{"compound": "In2Al3P3As2", "space_group": "R3m", "method": "r²SCAN", "mean electron mass [electron masses]": 0.36}
{"compound": "Sr2CdP2", "space_group": "Cmc2_1", "method": "r²SCAN", "hole mass (harmonic mean over directions) [m_e]": 0.383}
{"compound": "LaNi2P2", "space_group": "I4/mmm", "system": "at 2.5 GPa", "method": "MS0", "volume [Å³ per atom]": 14.9, "expt.": "LaNi2P2 (I4/mmm) at ambient pressure: volume = 15.47 Å³/atom (diffraction)"}
{"compound": "Zn2ZrO4", "space_group": "Imma", "method": "HSE06", "lattice constant a [Å]": 6.014, "lattice constant b [Å]": 6.321, "lattice constant c [Å]": 8.760, "density [g/cm³]": 5.704, "mean distance to the nearest neighbour [Å]": 2.035}
{"compound": "MgZrIrAl", "space_group": "F-43m", "system": "on the lattice of MgZrIrIn", "method": "LDA", "remark": "without LO-TO splitting", "top optical phonon [cm⁻¹]": 306}
{"compound": "Fr2NaScBr2Cl4", "space_group": "I4/mmm", "method": "r²SCAN", "density [g/cm³]": 4.292, "mean distance to the nearest neighbour [Å]": 2.818, "lattice constant a [Å]": 7.533, "lattice constant c [Å]": 11.12, "mean distance from the Na site to its 6 nearest neighbours [Å]": 2.851}
{"compound": "Sr2AuSb", "space_group": "Fm-3m", "method": "PBEsol+D3", "energy of formation [eV per atom]": -0.95}
{"compound": "Ba2AgAuO4", "space_group": "C2/m", "system": "strained +3.38% in shear between [100] and [001]", "method": "rev-vdW-DF2", "energy relative to the unstrained cell [meV/atom]": 2.494, "shear stress [GPa]": 1.295}
{"compound": "In2AlGaAs2Sb2", "space_group": "Pm", "system": "+3% (001) biaxial strain", "method": "LDA", "energy relative to the unstrained cell [meV/atom]": 15.95, "mean in-plane stress, positive in tension [GPa]": 3.115}
{"compound": "ordered Sc2Te2.5Se0.5", "space_group": "C2", "method": "r²SCAN", "calculated band gap [eV]": 0.73}
{"compound": "Cs2Al2As2S", "space_group": "C2/m", "system": "lattice fixed to that of Cs2Al2P2S", "method": "PBEsol0", "calculated band gap [eV]": 2.93}
{"compound": "A15 Ta3Au", "space_group": "Pm-3n", "system": "under uniaxial strain of +0.5% in the [001] direction", "method": "LDA", "calculated band gap [eV]": 0.00, "expt.": "unstrained Ta3Au (A15, Pm-3n): band gap = 0 eV (a metal, no gap)"}
{"compound": "Sr3ZnO4", "space_group": "I-42m", "method": "PET-MAD-S 1.6 (machine-learned potential)", "remark": "doubtful: the cell is unstable against strain in DFT", "elastic constant C11 [GPa]": 206.3, "elastic constant C12 [GPa]": 73.79, "elastic constant C13 [GPa]": 52.71, "elastic constant C33 [GPa]": 56.64, "elastic constant C44 [GPa]": 10.85}
{"compound": "Sc4Sb3Se", "space_group": "Pmm2", "method": "PBEsol", "volume [Å³ per atom]": 23.8}
{"compound": "KYIn2I3Cl3", "space_group": "P1", "method": "r²SCAN", "highest zone-centre vibration of the computed cell [cm⁻¹]": 250.1}
{"compound": "Ba2MgCrO6", "space_group": "Fm-3m", "method": "r²SCAN", "lowest optical phonon at the zone centre (negative if imaginary) [cm⁻¹]": 130.0}